First-principles data

## tetragonal Al₃CoIr₂ [P4/mmm]
HSE06 hybrid DFT results
calculated energy gap: 0.00 eV

## SrCaMo2O8 [I-4]
SevenNet-l3i5 (machine-learned potential) results
mean atomic volume: 14.5 A^3/atom

## trigonal B₂BaBe₂F₂O₆Zn [P-3]
PET-OMat-S (machine-learned potential) results
mean atomic volume: 10.6 A^3/atom

## triclinic C₅H₅N₃O [P-1], at 4 GPa
rVV10 results
mean atomic volume: 8.0 A^3/atom
experiment: C5H5N3O (P-1) at ambient pressure: volume = 9.62 Å³/atom (122 K, diffraction)